Relaxed structures from a DFT study of interstitial As in LaAlO3 (R-3c)

They can include metastable forms and reference structures, such as a clean host or a free molecule. Learned potentials proposed many of the starting structures, and made any amorphous part.

A periodic cell (Al16AsLa16O48, charge +1), relaxed in DD-RSH-CAM:
81
Lattice="-5.3688 3.0997 8.7405 -5.3688 -3.0997 -8.7405 0 -6.1993 8.7405" pbc="T T T"
La -5.375 -3.108 -5.459
Al -8.032 -1.579 -4.376
O -5.296 -4.588 -3.36
O -4.078 -2.167 -3.285
O -6.789 -2.388 -3.22
Al -5.402 -3.122 -2.241
La -2.185 -1.252 -1.506
O -3.937 -3.939 -1.241
La -5.351 -6.167 -1.077
O -6.644 -4.031 -1.071
La -8.054 -1.568 -1.084
O -5.552 -1.548 -1.098
As -4.028 -2.326 -0.002
O -5.274 -7.688 1.015
O -8.135 -3.047 1.031
O -4.134 -5.285 1.114
O -2.503 -3.105 1.096
O -6.81 -0.642 1.112
O -1.41 -0.623 1.068
O -6.868 -5.535 1.192
O -9.494 -0.787 1.19
O -4.118 -0.713 1.239
La -5.872 -3.403 1.504
Al -5.369 -6.279 2.21
Al -8.134 -1.5 2.212
Al -2.652 -1.531 2.239
O -3.942 -6.922 3.199
La -2.702 -4.633 3.243
O -1.265 -2.263 3.217
O -6.622 -7.169 3.28
O -9.358 -2.459 3.287
O -3.977 -2.486 3.281
O -6.732 -2.247 3.341
O -8.18 -0.036 3.335
La -5.378 -0.025 3.284
O -5.506 -4.751 3.427
La -8.169 -4.692 3.359
O -2.759 -0.065 3.356
Al -0.023 -3.074 4.373
Al -5.366 -3.104 4.461
O -2.547 -6.101 5.311
O -7.97 -6.142 5.383
O -5.243 -1.517 5.402
O -6.691 0.695 5.398
La -5.35 -6.218 5.495
O -9.477 -3.931 5.524
O -4.111 -3.929 5.539
O -6.791 -3.715 5.518
O -1.432 -3.682 5.459
La -8.043 -1.527 5.456
La -2.681 -1.542 5.455
O -4.065 0.908 5.451
Al -2.684 -4.573 6.528
Al -5.288 -0.053 6.525
Al -8.034 -4.64 6.585
O -1.185 -5.318 7.546
O -3.928 -0.767 7.547
O -3.92 -5.566 7.625
O -6.62 -5.361 7.587
La -5.373 -3.101 7.65
O -6.613 -0.91 7.625
O -9.272 -5.566 7.66
O -8.134 -3.165 7.739
O -2.78 -3.164 7.723
O -5.289 1.495 7.705
Al -5.399 -6.137 8.735
Al -8.023 -1.615 8.742
Al -2.756 -1.598 8.707
Al -10.667 -6.155 8.772
O -5.289 -4.588 9.739
La -2.7 -4.685 9.817
La -8.053 -4.649 9.827
O -4.152 -2.188 9.817
La -5.371 0.013 9.82
O -6.804 -2.392 9.892
Al -5.389 -3.112 10.894
O -6.633 -4.038 11.96
O -3.945 -3.821 11.953
O -5.452 -1.609 12.095
Al -8.057 -4.649 13.017
La -5.252 -3.061 14.116

A periodic cell (Al16AsLa16O48, net moment 1 μB), relaxed in DD-RSH-CAM with forces of up to 0.11 eV/Å left:
81
Lattice="-5.3688 3.0997 8.7405 -5.3688 -3.0997 -8.7405 0 -6.1993 8.7405" pbc="T T T"
La -5.765 -3.13 -5.458
O -5.237 -4.503 -3.437
O -6.787 -2.315 -3.253
O -4.043 -1.95 -3.022
Al -5.383 -3.053 -2.203
O -6.666 -4.078 -1.212
La -5.402 -6.204 -1.082
O -4.003 -3.846 -1.131
La -8.084 -1.532 -1.088
O -5.537 -1.622 -0.997
La -2.665 -1.505 -1.023
Al -2.672 -4.612 -0.005
Al -10.715 0.004 0.042
Al -5.404 -0.029 0.008
O -8.049 -3.106 0.783
La -5.317 -3.158 0.978
O -2.631 -3.034 0.997
O -5.263 -7.721 1.078
O -6.722 -5.446 1.142
O -4.034 -5.339 1.104
O -9.45 -0.929 1.088
O -6.769 -0.753 1.064
O -4.092 -0.785 1.138
O -1.45 -0.625 1.132
Al -7.906 -1.91 2.062
Al -5.324 -6.23 2.227
Al -2.76 -1.586 2.171
O -6.581 -2.959 2.847
O -9.298 -2.609 3.146
O -6.736 -7.096 3.237
O -3.983 -2.497 3.232
O -1.316 -2.308 3.203
La -5.318 0.122 3.236
As -8.475 0.242 3.158
O -3.942 -6.887 3.338
La -8.034 -4.746 3.263
La -2.685 -4.632 3.258
O -2.851 -0.079 3.383
O -5.277 -4.862 3.498
O -7.309 -0.995 3.545
Al -5.391 -3.152 4.298
Al -10.715 -3.073 4.347
Al -2.643 -7.418 4.636
O -5.367 -1.453 5.282
O -8.024 -6.121 5.389
O -6.787 -3.738 5.439
La -5.385 -6.165 5.504
O -2.587 -5.911 5.452
O -9.475 -3.851 5.547
O -1.382 -3.62 5.545
La -2.776 -1.561 5.465
O -4.113 0.95 5.494
O -4.099 -3.768 5.605
La -8.136 -1.572 5.599
O -6.787 0.922 5.602
Al -8.058 -4.621 6.511
Al -5.41 0.031 6.523
Al -2.689 -4.564 6.606
O -4.024 -0.846 7.497
O -9.329 -5.502 7.644
O -6.677 -5.365 7.591
O -1.272 -5.365 7.641
O -8.105 -3.083 7.649
La -5.374 -3.054 7.608
O -6.677 -0.874 7.608
O -3.997 -5.534 7.662
O -5.44 1.505 7.75
O -2.764 -3.179 7.792
Al -2.688 -1.585 8.691
La -7.99 -4.527 9.624
O -5.372 -4.6 9.798
La -2.731 -4.618 9.814
La -5.333 0.015 9.832
O -6.758 -2.311 9.872
O -4.087 -2.219 9.85
Al -5.388 -3.05 10.957
O -3.987 -3.865 11.951
O -5.441 -1.571 12.12
O -6.615 -3.813 12.151
Al -2.742 -4.614 13.142
La -5.353 -3.021 14.238

A periodic cell (Al16AsLa16O48, charge -1), relaxed in DD-RSH-CAM:
81
Lattice="-5.3688 3.0997 8.7405 -5.3688 -3.0997 -8.7405 0 -6.1993 8.7405" pbc="T T T"
La -5.686 -3.125 -5.497
O -5.226 -4.501 -3.43
O -6.778 -2.328 -3.27
O -4.068 -1.91 -2.966
Al -5.39 -3.043 -2.201
O -6.668 -4.083 -1.216
La -5.396 -6.196 -1.085
O -4.004 -3.832 -1.119
La -8.1 -1.532 -1.088
O -5.587 -1.623 -0.98
La -2.674 -1.507 -1.02
Al -2.681 -4.626 0.009
Al -10.731 -0.011 0.005
Al -5.418 -0.025 0.022
O -8.026 -3.106 0.799
O -9.478 -0.993 0.945
La -5.327 -3.147 0.977
O -2.624 -3.039 1.012
O -5.264 -7.734 1.052
O -6.734 -5.47 1.136
O -4.057 -5.331 1.097
O -4.103 -0.796 1.138
O -6.781 -0.736 1.074
O -1.454 -0.623 1.124
Al -7.934 -1.864 2.065
Al -5.327 -6.233 2.225
Al -2.764 -1.574 2.183
O -6.571 -3.033 2.824
O -9.32 -2.57 3.122
O -6.719 -7.108 3.226
O -3.985 -2.496 3.242
O -1.321 -2.282 3.218
O -3.936 -6.915 3.266
La -8.048 -4.726 3.263
La -2.686 -4.652 3.256
As -8.376 0.209 3.259
La -5.361 0.164 3.269
O -2.851 -0.067 3.371
O -5.248 -4.885 3.524
O -7.229 -1.113 3.575
Al -5.39 -3.162 4.296
Al -10.712 -3.055 4.337
Al -2.629 -7.457 4.63
O -5.325 -1.458 5.318
O -8.006 -6.116 5.383
O -6.783 -3.723 5.448
La -5.387 -6.167 5.516
O -2.609 -5.933 5.452
O -9.468 -3.847 5.528
O -1.38 -3.633 5.532
La -2.779 -1.554 5.452
O -4.1 0.96 5.487
O -4.1 -3.78 5.609
La -8.127 -1.547 5.609
O -6.761 0.911 5.625
Al -8.059 -4.613 6.516
Al -5.406 0.037 6.53
Al -2.699 -4.566 6.599
O -4.017 -0.8 7.518
O -9.345 -5.494 7.615
O -1.286 -5.351 7.63
O -6.678 -5.349 7.599
La -5.379 -3.057 7.615
O -6.674 -0.889 7.624
O -4.007 -5.534 7.675
O -8.125 -3.092 7.664
O -5.499 1.52 7.703
O -2.775 -3.172 7.783
Al -2.689 -1.578 8.692
La -8.047 -4.587 9.674
O -5.375 -4.605 9.823
La -2.735 -4.622 9.824
O -4.097 -2.215 9.833
La -5.341 0.021 9.82
O -6.781 -2.335 9.881
Al -5.387 -3.032 10.954
O -3.963 -3.842 11.943
O -5.414 -1.526 12.085
O -6.564 -3.727 12.197
Al -2.72 -4.619 13.127
La -5.353 -3.015 14.223

A periodic cell (Al16AsLa16O48, charge -2, net moment 1 μB), relaxed in DD-RSH-CAM with forces of up to 0.12 eV/Å left:
81
Lattice="-5.3688 3.0997 8.7405 -5.3688 -3.0997 -8.7405 0 -6.1993 8.7405" pbc="T T T"
La -5.34 -2.963 -5.496
Al -5.362 -6.13 -4.447
O -6.813 -2.455 -3.475
O -5.289 -4.651 -3.351
O -4.135 -2.226 -3.346
Al -5.563 -2.983 -2.337
La -5.311 -6.299 -1.304
O -6.921 -3.769 -1.311
O -5.662 -1.348 -1.314
La -8.068 -1.542 -1.115
La -2.565 -1.376 -1.098
As -3.995 -3.749 -0.926
Al -8.016 -4.629 -0.01
O -5.359 -4.874 0.378
O -3.962 -0.949 0.918
O -9.378 -0.821 1.017
O -5.207 -7.666 1.063
O -7.914 -3.078 1.134
O -6.69 -0.696 1.105
O -1.309 -0.652 1.089
O -7.148 -5.681 1.336
O -2.256 -3.214 1.332
La -5.446 -2.832 1.267
O -3.464 -5.623 1.434
Al -5.299 -5.995 1.928
Al -2.608 -1.551 2.176
Al -8.059 -1.489 2.19
O -5.437 -4.548 3.139
O -2.882 0.092 3.141
La -8.012 -4.64 3.246
O -9.331 -2.352 3.239
O -8.156 0.066 3.217
O -6.63 -7.044 3.329
La -2.646 -4.662 3.331
O -3.988 -2.312 3.258
La -5.355 0.065 3.315
O -4.004 -6.857 3.44
O -6.664 -2.121 3.364
O -1.303 -2.073 3.37
Al -8.045 -7.711 4.32
Al -2.695 -7.741 4.385
Al -5.329 -3.074 4.367
La -5.356 -6.188 5.35
O -9.384 -3.958 5.378
O -4.009 -3.987 5.369
O -6.687 -3.851 5.395
O -1.337 -3.822 5.431
La -8.05 -1.584 5.445
La -2.659 -1.526 5.44
O -6.769 0.615 5.441
O -4.094 0.871 5.41
O -7.913 -6.224 5.53
O -2.494 -6.225 5.532
O -5.206 -1.586 5.516
Al -2.659 -4.62 6.538
Al -7.965 -4.647 6.557
Al -5.355 -0.003 6.573
O -9.352 -5.455 7.593
O -3.957 -5.427 7.625
O -8.021 -3.134 7.581
La -5.291 -3.082 7.63
O -2.745 -3.031 7.56
O -5.457 1.635 7.572
O -1.284 -5.297 7.663
O -6.63 -5.224 7.748
O -6.502 -0.882 7.732
O -3.991 -0.583 7.691
Al -5.338 -6.166 8.678
Al -10.687 -6.139 8.725
Al -7.742 -1.679 8.934
O -6.489 -2.623 9.695
La -7.986 -4.637 9.823
La -2.653 -4.65 9.843
O -4.109 -2.183 9.753
La -5.266 0.019 9.811
O -5.113 -4.764 9.958
Al -5.281 -3.09 10.91
O -5.472 -1.469 11.941
O -6.614 -3.921 12.052
O -3.954 -3.658 12.073
La -5.32 -3.078 14.17

A periodic cell (Al16AsLa16O48, charge -3), relaxed in DD-RSH-CAM with forces of up to 0.12 eV/Å left:
81
Lattice="-5.3688 3.0997 8.7405 -5.3688 -3.0997 -8.7405 0 -6.1993 8.7405" pbc="T T T"
La -5.333 -3.007 -5.495
Al -5.377 -6.121 -4.432
O -6.872 -2.482 -3.46
O -4.224 -2.152 -3.498
O -5.292 -4.638 -3.359
Al -5.558 -2.954 -2.369
O -5.636 -1.313 -1.358
O -6.892 -3.709 -1.329
La -5.209 -6.178 -1.249
As -3.866 -3.624 -1.092
La -8.056 -1.578 -1.12
La -2.512 -1.315 -1.121
Al -7.795 -4.721 0.103
O -5.914 -4.999 0.447
O -3.967 -0.94 0.922
O -9.368 -0.85 1.026
O -6.681 -0.754 1.049
O -1.308 -0.701 1.04
O -5.278 -7.717 1.113
O -7.886 -3.149 1.16
La -5.34 -2.957 1.167
O -3.715 -5.539 1.251
O -2.304 -3.229 1.338
O -7.419 -5.869 1.654
Al -5.474 -6.059 1.991
Al -2.602 -1.57 2.172
Al -8.003 -1.518 2.162
O -2.848 0.095 3.115
O -5.441 -4.565 3.155
O -8.092 0.058 3.196
O -3.851 -6.811 3.321
La -2.663 -4.688 3.269
La -8.058 -4.587 3.343
O -9.298 -2.345 3.257
O -3.964 -2.332 3.254
O -6.613 -2.13 3.312
O -1.271 -2.065 3.339
La -5.341 0.045 3.292
O -6.476 -7.079 3.451
Al -8.032 -7.704 4.314
Al -5.316 -3.07 4.346
La -5.32 -6.165 5.358
O -9.381 -3.95 5.41
O -4 -3.949 5.395
O -6.69 -3.844 5.382
O -1.335 -3.793 5.421
La -8.003 -1.601 5.39
O -4.13 0.874 5.353
O -2.514 -6.198 5.52
O -5.245 -1.577 5.499
La -2.662 -1.519 5.495
O -6.808 0.616 5.487
O -7.927 -6.221 5.554
Al -2.611 -4.581 6.537
Al -7.942 -4.641 6.589
Al -5.344 0.007 6.562
O -5.406 1.664 7.547
O -3.925 -5.395 7.644
O -1.225 -5.273 7.63
O -7.969 -3.099 7.578
O -2.672 -3.027 7.613
O -3.953 -0.55 7.607
O -9.299 -5.402 7.673
O -6.594 -5.19 7.741
La -5.271 -3.042 7.666
O -6.416 -0.896 7.817
Al -5.354 -6.177 8.672
Al -10.668 -6.13 8.72
Al -7.799 -1.66 8.909
O -4.217 -2.176 9.667
La -2.695 -4.755 9.795
O -6.635 -2.621 9.837
La -5.248 -0.006 9.784
La -8.048 -4.609 9.853
O -5.158 -4.762 9.962
Al -5.282 -3.092 10.922
O -5.447 -1.46 11.954
O -6.551 -3.937 12.117
O -3.947 -3.658 12.09
Al -8.041 -4.636 13.108
La -5.302 -3.052 14.172

A periodic cell (Al16AsLa16O48, net moment 1 μB), relaxed in DD-RSH-CAM:
81
Lattice="-5.3688 3.0997 8.7405 -5.3688 -3.0997 -8.7405 0 -6.1993 8.7405" pbc="T T T"
La -5.378 -3.108 -5.442
Al -5.389 -6.165 -4.356
O -5.238 -4.636 -3.276
O -6.789 -2.512 -3.341
O -4.07 -2.191 -3.297
Al -5.408 -3.08 -2.224
La -2.205 -1.264 -1.499
O -5.763 -1.369 -1.34
O -3.933 -3.936 -1.227
La -5.344 -6.142 -1.082
O -6.649 -3.983 -1.059
La -8.081 -1.563 -1.092
As -4.027 -2.328 -0.001
O -5.264 -7.728 1.056
O -4.119 -5.318 1.114
O -8.119 -3.084 1.08
O -6.805 -0.679 1.093
O -1.405 -0.673 1.058
O -6.838 -5.551 1.152
O -9.484 -0.828 1.152
O -4.121 -0.72 1.225
O -2.291 -3.288 1.339
La -5.847 -3.393 1.498
Al -5.368 -6.283 2.204
Al -2.645 -1.575 2.222
Al -8.128 -1.507 2.211
O -3.954 -6.903 3.231
O -6.639 -7.145 3.272
La -2.698 -4.653 3.265
O -3.983 -2.465 3.296
O -9.357 -2.438 3.301
O -6.722 -2.229 3.349
O -1.264 -2.143 3.34
O -8.182 -0.016 3.295
La -5.365 -0.031 3.252
O -2.815 -0.019 3.274
La -8.156 -4.69 3.365
O -5.519 -4.739 3.408
Al -2.665 1.509 4.354
Al -5.366 -3.101 4.463
O -2.534 -6.116 5.332
O -7.927 -6.188 5.446
O -5.24 -1.541 5.444
La -2.675 -1.547 5.441
O -6.699 0.674 5.389
O -4.064 0.882 5.438
La -5.355 -6.204 5.475
O -9.468 -3.995 5.469
O -4.1 -3.953 5.508
O -6.789 -3.735 5.503
O -1.415 -3.709 5.467
La -8.056 -1.524 5.488
Al -2.685 -4.572 6.535
Al -5.295 -0.05 6.528
Al -8.037 -4.629 6.59
O -3.934 -5.538 7.624
O -1.215 -5.304 7.588
O -6.617 -0.876 7.647
O -3.938 -0.729 7.587
O -9.293 -5.534 7.664
O -6.647 -5.216 7.684
O -8.196 -3.109 7.669
La -5.375 -3.099 7.67
O -2.791 -3.127 7.683
O -5.303 1.528 7.659
Al -5.41 -6.162 8.704
Al -2.745 -1.593 8.71
Al -10.677 -6.163 8.769
Al -8.012 -1.594 8.775
La -8.049 -4.656 9.809
La -2.71 -4.713 9.821
O -5.226 -4.646 9.809
O -6.775 -2.539 9.795
O -4.129 -2.222 9.815
La -5.341 0.006 9.833
Al -5.385 -3.126 10.889
O -6.633 -4.022 11.976
O -3.955 -3.76 12.011
O -5.496 -1.568 12.034
Al -8.056 -4.655 13.016
La -5.267 -3.065 14.114

A periodic cell (Al16AsLa16O48, charge -2, atomic moments summing to 0.7 μB), relaxed in r2SCAN with forces of up to 0.10 eV/Å left:
81
Lattice="-5.3688 3.0997 8.7405 -5.3688 -3.0997 -8.7405 0 -6.1993 8.7405" pbc="T T T"
La -5.34 -2.979 -5.498
Al -5.359 -6.132 -4.439
O -6.808 -2.438 -3.469
O -5.301 -4.634 -3.352
O -4.114 -2.232 -3.334
Al -5.554 -2.988 -2.339
La -5.318 -6.295 -1.292
O -6.907 -3.772 -1.298
O -5.643 -1.359 -1.306
La -8.059 -1.536 -1.112
La -2.567 -1.391 -1.107
As -3.995 -3.745 -0.934
Al -8.01 -4.63 -0.007
O -5.364 -4.893 0.396
O -3.959 -0.944 0.915
O -9.371 -0.807 1.025
O -5.228 -7.674 1.054
O -7.929 -3.073 1.118
O -6.685 -0.695 1.109
O -1.3 -0.672 1.091
O -2.281 -3.211 1.316
La -5.44 -2.85 1.257
O -7.147 -5.671 1.357
O -3.465 -5.624 1.439
Al -5.293 -6.035 1.988
Al -8.055 -1.495 2.187
Al -2.615 -1.546 2.168
O -2.865 0.089 3.144
O -5.417 -4.556 3.164
O -9.349 -2.338 3.232
O -8.135 0.058 3.232
O -6.622 -7.033 3.319
La -8.015 -4.63 3.255
La -2.643 -4.643 3.329
O -3.995 -2.298 3.257
La -5.356 0.055 3.303
O -4.035 -6.88 3.412
O -6.681 -2.153 3.357
O -1.312 -2.095 3.367
Al -8.044 -7.706 4.318
Al -2.694 -7.734 4.374
Al -5.333 -3.073 4.365
La -5.354 -6.183 5.363
O -4.004 -3.95 5.386
O -9.375 -3.937 5.383
O -6.679 -3.85 5.414
O -1.329 -3.832 5.429
La -8.04 -1.571 5.444
La -2.663 -1.529 5.441
O -6.756 0.656 5.446
O -4.081 0.863 5.412
O -7.921 -6.217 5.52
O -2.528 -6.212 5.508
O -5.235 -1.568 5.497
Al -2.659 -4.619 6.537
Al -7.972 -4.64 6.555
Al -5.35 0.003 6.565
O -9.353 -5.452 7.588
O -3.967 -5.421 7.617
O -8.017 -3.125 7.599
La -5.287 -3.077 7.629
O -2.716 -3.044 7.581
O -5.429 1.623 7.582
O -1.287 -5.325 7.65
O -6.637 -5.237 7.741
O -6.528 -0.859 7.712
O -3.99 -0.618 7.675
Al -5.333 -6.169 8.683
Al -10.686 -6.145 8.725
Al -7.754 -1.678 8.92
O -6.482 -2.599 9.691
La -7.986 -4.641 9.823
La -2.65 -4.643 9.837
O -4.1 -2.19 9.757
La -5.275 0.015 9.808
O -5.126 -4.759 9.952
Al -5.281 -3.089 10.911
O -5.459 -1.473 11.945
O -6.63 -3.908 12.039
O -3.961 -3.674 12.072
La -5.326 -3.073 14.17

A periodic cell (Al16AsLa16O48, charge +1), relaxed in DD-RSH-CAM with forces of up to 0.13 eV/Å left:
81
Lattice="-5.3688 3.0997 8.7405 -5.3688 -3.0997 -8.7405 0 -6.1993 8.7405" pbc="T T T"
La -5.369 -3.079 -5.476
Al -2.719 -1.531 -4.318
O -6.752 -2.458 -3.262
O -4.103 -2.262 -3.335
O -5.285 -4.706 -3.206
Al -5.345 -3.076 -2.181
La -5.483 -6.155 -1.178
O -5.439 -1.495 -1.168
O -3.934 -3.686 -1.099
La -8.056 -1.526 -1.094
La -2.685 -1.541 -1.103
O -6.629 -3.935 -1.033
Al -5.333 -0.022 -0.055
Al -2.682 -4.571 -0.029
Al -0.078 -0.052 -0.032
O -4.184 -5.315 0.993
O -6.788 -0.846 0.953
O -1.435 -0.761 0.995
O -5.45 -7.798 1.146
O -6.838 -5.56 1.11
La -5.385 -3.075 1.111
O -9.493 -0.906 1.072
O -4.088 -0.925 1.112
O -7.973 -3.161 1.18
O -2.59 -3.156 1.159
Al -5.444 -6.155 2.217
Al -8.082 -1.615 2.186
Al -2.608 -1.596 2.15
As -6.711 0.774 2.183
O -5.462 -4.595 3.208
O -2.603 0.046 3.222
O -3.964 -6.828 3.254
La -2.67 -4.677 3.259
La -8.054 -4.648 3.273
O -9.302 -2.396 3.332
O -6.602 -2.192 3.3
O -1.213 -2.192 3.256
O -8.234 -0.013 3.285
O -6.617 -6.99 3.372
O -3.868 -2.436 3.374
La -4.868 -0.302 3.685
Al -7.973 -7.7 4.4
Al -5.37 -3.18 4.397
O -9.475 -4.037 5.408
O -6.793 -3.823 5.39
O -1.422 -3.817 5.4
La -8.033 -1.54 5.43
O -2.613 -6.257 5.535
O -7.928 -6.232 5.518
La -5.365 -6.212 5.468
O -4.119 -4.066 5.467
La -2.569 -1.599 5.546
O -6.763 0.62 5.462
O -4.012 0.86 5.525
O -5.232 -1.645 5.61
Al -8.049 -4.65 6.464
Al -2.707 -4.677 6.548
Al -5.372 -0.001 6.644
O -8.188 -3.006 7.498
O -9.408 -5.512 7.582
O -6.658 -5.274 7.644
O -1.301 -5.294 7.631
O -2.766 -3.047 7.574
O -5.493 1.581 7.59
O -3.949 -5.491 7.702
La -5.387 -3.112 7.678
O -6.627 -0.83 7.717
O -3.945 -0.616 7.699
Al -2.704 -1.541 8.768
La -8.554 -4.351 9.422
La -2.685 -4.671 9.845
O -5.187 -4.641 9.823
O -6.819 -2.46 9.808
O -4.119 -2.257 9.775
La -5.365 -0.004 9.832
Al -5.338 -3.038 10.921
O -5.447 -1.492 11.928
O -3.928 -3.747 12.038
O -6.633 -3.806 12.155
Al -5.348 -0.012 13.079
La -5.367 -3.127 14.204

A periodic cell (Al16AsLa16O48, charge +4, atomic moments summing to 0.9 μB), relaxed in r2SCAN with forces of up to 0.16 eV/Å left:
81
Lattice="-5.3688 3.0997 8.7405 -5.3688 -3.0997 -8.7405 0 -6.1993 8.7405" pbc="T T T"
La -5.371 -3.086 -5.442
Al -2.666 -1.529 -4.304
O -6.66 -2.493 -3.441
O -3.997 -2.334 -3.289
O -5.223 -4.723 -3.206
Al -5.268 -3.119 -2.216
La -8.035 -2.262 -1.587
O -5.494 -1.467 -1.187
La -5.364 -6.142 -1.11
O -6.627 -4.001 -1.111
La -2.664 -1.546 -1.104
O -4.001 -3.725 -1.017
As -8.023 -0.136 -0.213
Al -2.666 -4.583 -0.037
O -4.029 -5.418 1.049
O -4.037 -0.899 1.017
O -1.276 -0.878 1.047
O -9.26 -0.661 0.994
O -6.798 -0.634 1.021
O -6.702 -5.487 1.06
O -8.003 -3.089 1.068
La -5.325 -3.134 1.084
O -5.368 -7.802 1.22
O -2.635 -3.161 1.213
Al -5.404 -6.161 2.206
Al -2.665 -1.53 2.163
Al -8.036 -1.572 2.252
O -2.688 0.127 3.085
La -8.034 -4.633 3.241
O -5.368 -4.543 3.162
O -9.407 -2.251 3.228
O -8.062 0.091 3.216
La -2.663 -4.539 3.329
O -6.677 -2.224 3.264
O -4.005 -2.234 3.325
La -5.319 0.022 3.295
O -6.705 -6.852 3.35
O -4.015 -6.837 3.366
O -1.338 -2.214 3.356
Al -8.035 -7.721 4.289
Al -5.373 -3.093 4.348
Al -10.696 -3.09 4.351
La -2.673 -1.742 5.35
O -4.038 0.613 5.312
La -5.34 -6.204 5.44
O -9.391 -3.996 5.376
O -6.665 -3.978 5.409
O -3.994 -3.923 5.393
O -1.321 -3.897 5.429
La -8.034 -1.504 5.438
O -6.689 0.736 5.412
O -5.422 -1.634 5.539
O -2.632 -6.248 5.575
O -8.017 -6.314 5.671
Al -8.036 -4.537 6.438
Al -5.431 -0.023 6.522
Al -2.664 -4.664 6.561
O -8.063 -2.958 7.487
O -5.247 1.637 7.544
O -4.052 -5.367 7.645
La -5.325 -3.051 7.632
O -2.697 -3.094 7.591
O -1.288 -5.342 7.681
O -4.089 -0.881 7.663
O -6.714 -0.645 7.688
O -9.28 -5.267 7.833
O -6.787 -5.241 7.859
Al -5.23 -6.178 8.751
Al -0.091 -6.176 8.753
Al -2.664 -1.635 8.776
La -2.662 -4.617 9.826
O -3.982 -2.36 9.837
O -6.659 -2.342 9.76
La -5.379 -0.039 9.825
O -5.277 -4.704 9.959
La -8.041 -4.199 10.194
Al -5.297 -3.063 10.945
O -5.392 -1.445 11.905
O -6.689 -3.757 12.083
O -4.011 -3.734 12.123
La -5.364 -3.101 14.179

A periodic cell (Al16AsLa16O48, charge +2, atomic moments summing to 0.8 μB), relaxed in r2SCAN with forces of up to 0.36 eV/Å left:
81
Lattice="-5.3688 3.0997 8.7405 -5.3688 -3.0997 -8.7405 0 -6.1993 8.7405" pbc="T T T"
La -5.339 -3.103 -5.439
Al -5.368 -6.184 -4.354
Al -8.024 -1.588 -4.357
O -5.288 -4.609 -3.322
O -6.652 -2.316 -3.294
O -3.945 -2.259 -3.207
Al -5.372 -3.12 -2.243
La -2.267 -1.326 -1.431
La -5.351 -6.206 -1.071
O -6.711 -3.935 -1.112
O -3.985 -3.927 -1.133
La -8.042 -1.565 -1.071
O -5.41 -1.546 -1.104
As -4.104 -2.405 0.128
O -5.211 -7.697 1.024
O -2.479 -3.027 0.988
O -3.873 -0.682 1.014
O -6.754 -5.557 1.085
O -8.158 -3.084 1.059
O -9.285 -0.702 1.054
O -4.007 -5.301 1.214
O -6.605 -0.803 1.224
O -1.222 -0.692 1.24
La -5.944 -3.451 1.589
Al -5.342 -6.295 2.221
Al -8.109 -1.51 2.223
Al -2.611 -1.527 2.26
O -4.111 -2.425 3.115
O -6.726 -7.131 3.184
O -9.496 -2.341 3.183
O -4.035 -7.003 3.311
La -2.682 -4.653 3.274
O -1.411 -2.393 3.343
O -8.099 -0.042 3.339
La -5.35 -0.026 3.279
La -8.189 -4.742 3.379
O -6.857 -2.385 3.444
O -2.779 -0.076 3.368
O -5.498 -4.784 3.451
Al -5.339 -3.106 4.466
O -7.94 -6.149 5.39
O -2.54 -6.128 5.368
O -9.299 -3.841 5.414
O -3.918 -3.831 5.395
O -5.232 -1.497 5.372
O -6.588 0.805 5.388
La -5.341 -6.216 5.476
La -2.651 -1.554 5.481
La -8.029 -1.547 5.477
O -1.242 -3.805 5.591
O -3.932 0.844 5.586
O -6.601 -3.806 5.664
Al -2.661 -4.594 6.535
Al -5.291 -0.044 6.538
Al -8.017 -4.651 6.588
O -9.422 -5.495 7.519
O -4.06 -5.455 7.518
O -6.699 -0.88 7.525
O -6.768 -5.487 7.723
O -1.323 -5.394 7.701
O -8.137 -3.172 7.748
La -5.342 -3.11 7.672
O -2.754 -3.143 7.69
O -4.043 -0.841 7.656
O -5.333 1.495 7.727
Al -5.378 -6.141 8.734
Al -7.983 -1.629 8.735
Al -2.741 -1.606 8.71
Al -10.657 -6.174 8.777
La -8.022 -4.662 9.841
O -5.278 -4.634 9.786
La -2.653 -4.648 9.837
O -6.662 -2.303 9.819
La -5.325 -0.007 9.833
O -4.01 -2.304 9.918
Al -5.372 -3.126 10.921
O -6.737 -3.952 11.899
O -4.048 -3.906 12.068
O -5.409 -1.607 12.097
Al -8.028 -4.655 13.053
La -5.268 -3.07 14.161
